K2BrI in R-3m by GGA-PBEsol (remark: without LO-TO splitting) => highest zone-center phonon 136 cm-1
orthorhombic S3SeSr4 in Cmmm by HISS+SOC => volume 28.1 Å³/atom
monoclinic tantalum titanium carbide TaTiC in Cm by PET-OMat-S (machine-learned potential) => shear modulus (Hill average) 103.0 GPa, Young's modulus (Hill average) 265.8 GPa, Poisson's ratio (Hill average) 0.291, longitudinal speed of sound in a polycrystal 5.947 km/s, transverse speed of sound in a polycrystal 3.231 km/s, elastic Debye temperature 450.6 K
VTe2 in P-3m1 by rVV10 => density 6.376 g/cm³, mean distance to the nearest neighbour 2.742 Å, lattice constant a 3.751 Å, lattice constant c 6.542 Å, mean distance from the V site to its 6 nearest neighbours 2.742 Å [experiment: a = 3.689, c = 6.405 Å (CdI2 type)]
tetragonal strontium orthosilicate in I4/mmm by TM => electron effective mass 0.54 m_e
tetragonal Zr-Ti-Ga compound Zr4TiGa in P4/mmm by HSEsol => computed band gap 0.00 eV
monoclinic PdSeTe in P2_1/c, +1.6% uniaxial deformation along [010], cell otherwise fixed by r2SCAN meta-GGA => density of states within about 0.4 eV of the Fermi level 0.510 states/eV per atom
β-sodium disulfide in P6_3/mmc by r2SCAN meta-GGA => highest zone-centre vibration of the computed cell 449.6 cm⁻¹
Ga4Al2BAs7 in R3m by PET-OMAD-S (machine-learned potential) => volume 21.4 Å³/atom
MgZnSeTe in Cc by r2SCAN meta-GGA => density 4.451 g/cm³, mean distance to the nearest neighbour 2.547 Å, lattice constant a 8.580 Å, lattice constant b 8.577 Å, lattice constant c 7.344 Å, β of the conventional cell 125.1 °
triclinic BCaO3 in P1 by r2SCAN meta-GGA => formation energy -2.61 eV/atom
orthorhombic chromium nitride Cr4N in Cmmm by WC => volume 10.3 Å³/atom
orthorhombic V-W-Rh-Pt compound VWRhPt in Pmmm, [100]–[001] shear strain: +3% by PBEsol+SOC => density of states within about 0.2 eV of the Fermi level 0.576 states/eV per atom, mean Fermi velocity 5.430 10⁵ m/s
tetragonal silver zinc titanium telluride Ag2ZnTiTe4 in I-4 by r2SCAN meta-GGA => volume 30.8 Å³/atom
triclinic In6S2SeTe3 in P1 by PBEsol+D3 (remark: doubtful: it includes the strain energy of another functional's geometry) => energy of mixing from In2TeSe and In2TeS in the Cm structure -0.006 meV/atom
AsSbOS2 in P4/nmm by HSE06+D3(BJ) => computed band gap 0.00 eV
CaAuZn2 in R3m by PET-MAD-S 1.6 (machine-learned potential) => shear modulus (Hill average) 22.84 GPa, Young's modulus (Hill average) 59.65 GPa, elastic constant C11 113.1 GPa, elastic constant C12 47.09 GPa, elastic constant C13 30.09 GPa, elastic constant C33 56.28 GPa
Sn3Pb2Si3 in P3m1 by PET-OMat-S (machine-learned potential) => bulk modulus 42 GPa
tetragonal Ti-Fe-Zn compound Ti3Fe2Zn in P4/mmm, at 5 gigapascals by r2SCAN meta-GGA => lattice constant a 2.939 Å, lattice constant c 9.122 Å, density 6.756 g/cm³, mean distance to the nearest neighbour 2.549 Å, shortest distance from Ti to its first shell of neighbours 2.522 Å, longest distance from Ti to its first shell of neighbours 2.939 Å
rhombohedral AlBi2Ga3P2 in R3m by SG4 => formation energy 0.00 eV/atom
trigonal indium gallium aluminum antimonide InGaAl2Sb4 in P3m1 by GGA-PBEsol => lowest optical phonon at the zone centre (negative if imaginary) 30.50 cm⁻¹, mean lattice thermal conductivity at 300 K 11.72 W/(m K), lattice thermal conductivity across the c axis at 300 K 13.22 W/(m K), lattice thermal conductivity along the c axis at 300 K 8.722 W/(m K), mean lattice thermal conductivity at 300 K with a single isotope of each element 11.85 W/(m K)
tetragonal K-Rb-Sr-Bi compound KRb3Sr4Bi4 in I4mm, (001)-plane biaxial strain: +2.4% by r2SCAN meta-GGA => volume 48.8 Å³/atom
hexagonal CFO3RbSr in P-6m2, (10-10)-plane biaxial strain: -1% by PET-OMAD-S (machine-learned potential) => volume 16.2 Å³/atom [experiment: unstrained CFO3RbSr (P-6m2): volume 16.65 Å³/atom (293 K, diffraction)]
tetragonal Nb-Co-Ir compound Nb4Co3Ir in I4/mmm, ε_[110] = -4.5%, uniaxial by GGA-PBEsol => volume 14.1 Å³/atom
orthorhombic titanium trisulfide in Cmcm by HSE06+D3(BJ) => computed smallest direct gap 1.071 eV [experiment: TiS3 (P21/m): band gap 0.9 eV (77 K, photocurrent spectroscopy)]
monoclinic nickel tin silicide Ni10SnSi in C2/m by r2SCAN+SOC => magnetic moment 0.30 μB/atom
monoclinic disodium cyanamide in C2/m by HSE06 hybrid DFT => formation energy -0.49 eV/atom
tetragonal OPoSr2 in P4/nmm by r2SCAN meta-GGA => electron effective mass 0.34 m_e
orthorhombic mercury zinc selenide HgZnSe2 in Pna2_1 by MACE-MPA-0 (machine-learned potential) => bulk modulus 48 GPa
zinc-blende ZnS, ε_[001] = -1%, uniaxial by r2SCAN meta-GGA => density 4.146 g/cm³, mean distance to the nearest neighbour 2.332 Å, shortest distance from S to its first shell of neighbours 2.332 Å, longest distance from S to its first shell of neighbours 2.332 Å, mean transverse strain 0.377 % [experiment: unstrained ZnS (sphalerite, F-43m): density 4.09 g/cm³]
chalcopyrite silver indium selenide in I-42d, (110)-plane biaxial strain: +0.5% by HSE06 hybrid DFT => volume 28.4 Å³/atom [experiment: unstrained AgInSe2 (I-42d): volume 27.00 Å³/atom (diffraction)]
tetragonal Hf-Rh-Cu compound Hf2RhCu3 in P4mm, at 8 gigapascals by r2SCAN meta-GGA => change in volume -4.449 %